Q: What does r²SCAN give for O₆ReV (space group Pm)?
A: The theoretical band-gap energy is 0.5 eV.

Q: What does r2SCAN+rVV10 give for CsCrCl₃ (cesium chromium trichloride) (space group Pm3̄m)?
A: The theoretical band-gap energy is 0.0 eV.

Task: estimate the DD-RSH-CAM with spin-orbit coupling result for Cs₄K₂O₆ (space group Immm).
Answer: theoretical band-gap energy 5.6 eV

Q: What does DD-r2SCANH with spin-orbit coupling give for O₃SbTl (space group P3̄1c)?
A: The theoretical band-gap energy is 4.0 eV.

Task: estimate the HSE result for AsBrCdHg (space group Pmma).
Answer: theoretical band-gap energy 2.0 eV

Q: What does G0W0 with spin-orbit coupling give for Br₅ClCsRb (space group R3m)?
A: The theoretical band-gap energy is 4.4 eV.

Task: estimate the HSE result for P₄PdPt (space group P2₁/c).
Answer: theoretical band-gap energy 0.8 eV

Q: What does G0W0 with spin-orbit coupling give for ZrOTe (space group P4/nmm)?
A: The theoretical band-gap energy is 1.4 eV.

Task: estimate the r2SCAN+rVV10 result for HgI₄Pb (space group P1).
Answer: theoretical band-gap energy 1.6 eV

Task: estimate the HSE result for HfPtS₂Se₂ (space group R3̄m).
Answer: theoretical band-gap energy 1.1 eV

Task: estimate the r²SCAN result for Bi₂Hf₆Os (space group P6̄2m).
Answer: theoretical band-gap energy 0.0 eV

Q: What does r²SCAN give for C₂IY₂ (space group C2/c)?
A: The theoretical band-gap energy is 0.0 eV.

Q: What does r2SCAN+rVV10 give for KPdH4 (space group P4/mmm)?
A: The theoretical band-gap energy is 0.0 eV.

Q: What does r²SCAN give for SrCd5Zn2 (space group Immm)?
A: The theoretical band-gap energy is 0.0 eV.

Q: What does HSE give for BiCaK (space group P4/nmm)?
A: The theoretical band-gap energy is 1.5 eV.

Task: estimate the HSE result for BeClI (space group I2₁2₁2₁).
Answer: theoretical band-gap energy 5.3 eV

Q: What does PBE0 give for CNNaO (space group R3̄c)?
A: The theoretical band-gap energy is 7.2 eV.
In experiments on CNNaO (R-3c), the optical gap is 5.06 eV (powder, UV/Vis absorption edge).

Q: What does HSE06 with spin-orbit coupling give for Ag₂As₂Si (space group I4̄2d)?
A: The theoretical band-gap energy is 0.6 eV.

Q: What does DD-r2SCANH with spin-orbit coupling give for La₃NOS₂ (space group C2/m)?
A: The theoretical band-gap energy is 3.4 eV.

Task: estimate the HSE result for CuGa2Si2As5 (space group P1).
Answer: theoretical band-gap energy 1.5 eV

Q: What does r²SCAN give for La₂PoSn (space group P6₃/mmc) (non-spin-polarized)?
A: The theoretical band-gap energy is 0.0 eV.

Q: What does HSE give for BiBr₃ (bismuth bromide) (space group Cmcm)?
A: The theoretical band-gap energy is 2.0 eV.

Task: estimate the HSE result for Cl₄OPaTl (space group C2/m).
Answer: theoretical band-gap energy 4.0 eV

Q: What does DD-r2SCANH with spin-orbit coupling give for AgAsMoO₆ (space group P2₁/c)?
A: The theoretical band-gap energy is 3.8 eV.